According to r²SCANh, monoclinic WBa3O6 (P21/c) has a formation energy of -2.9 eV/atom.
At the r2SCAN level, rhombohedral Ga9Cu2Ir4 (R3) shows a volume of 16 Å³/atom.
According to HSE06, cubic CrLi2O4 (Fd-3m) has a calculated band gap of 3.6 eV.
According to r2SCAN, the (001) surface of Na4Zn3Se5 (Pnma) has an ionization potential of 4.1 eV.
At the PBEsol ΔSCF, scaled to measurement level, tetragonal Mg2LaPN4 (I-42m) shows an estimated energy of Ce³⁺'s lowest 4f-5d absorption of 2.52 eV.
At the r2SCAN level, rhombohedral Ir2Ba5O12 (R-3m) shows a bulk modulus of 80 GPa.
According to r2SCAN, monoclinic Sn6AlBiO16 (Cm) has a formation energy of -1.9 eV/atom.
At the r2SCAN level, Fe7Al2Si4 (P6/mmm) shows a bulk modulus of 155 GPa.
At the RPBE level, tetragonal MoNbC (001) (P4/nmm) (remark: on (001), next to C and Nb) shows a barrier to splitting gaseous H2 in RPBE of 0.46 eV, a barrier to splitting adsorbed H2 in RPBE of 0.54 eV, a transition-state energy for splitting H2 in RPBE of 0.46 eV and an energy of H2's fragments side by side in RPBE of 0.30 eV.
At the r2SCAN level, orthorhombic Ga9Pt2Tm3 (001) (Immm) shows a work function of 3.8 eV.
According to r²SCANh, RaAgBiTe3 (Cmcm) has a volume of 34 Å³/atom.
At the r2SCAN level, rhombohedral Ni23Y6 (10-14) (R3m) shows a surface energy of 1.9 J/m2.
According to r2SCAN, Mg3ZrS4 (P63/mmc) has a formation energy of -1.7 eV/atom.
According to RPBE against the same mixture relaxed again, trigonal Th2Y5Ce2NaN10 (P3m1) (compare: mixture) has an energy in RPBE above the mixture of its competing phases of 61 meV per atom.
According to r²SCAN+rVV10, hexagonal Sn3Ba (10-10) (P63/mmc) has a work function of 2.6 eV.
At the r2SCAN level, the (001) surface of Rb5SiO4(OH) (C2/m) shows a surface energy of 0.3 J/m2.
At the r2SCAN level, orthorhombic Mn3B4 (Immm) shows a mean surface energy of the equilibrium shape of 2.32 J/m², a flatness of the equilibrium shape of 1.04, an elongation of the equilibrium shape of 1, a sphericity of the equilibrium shape of 0.91 and a formation energy of a 5 nm particle of -0.239 eV per atom.
According to r²SCAN+rVV10, monoclinic GaV8C4 (C2/m) has a bulk modulus of 221 GPa.
According to r2SCAN, MgFe2O4 (C2221) has a density of 4.57 g/cm³, an energy above competing phases of -23 meV/atom and a cohesive energy of 5.28 eV/atom. As measured, MgFe2O4 (spinel, Fd-3m) has a density of 4.547 g/cm³ (X-ray).
According to r²SCAN+rVV10, the V_{Sb}[0] defect in monoclinic Pt3OsSb3As3Te2 (P21) has a change of the net moment by a vacancy of 0.91 μB.
According to r²SCAN+rVV10, orthorhombic CuBS2 (Pna21) has a shear modulus of 71 GPa and a Young's modulus of 179 GPa.
At the HSE06 level, rhombohedral InAuS2 (R-3m) shows a calculated band gap of 1.8 eV.
At the r2SCAN level, cubic Mg3SbN (Pm-3m) shows a volume of 16 Å³/atom.
At the r2SCAN level, orthorhombic Cd18Zr36N19 (Amm2) shows a density of 7.53 g/cm³, an energy above competing phases of 21 meV/atom, a cohesive energy of 5.42 eV/atom and a states at Fermi level of 0.48 per eV per atom.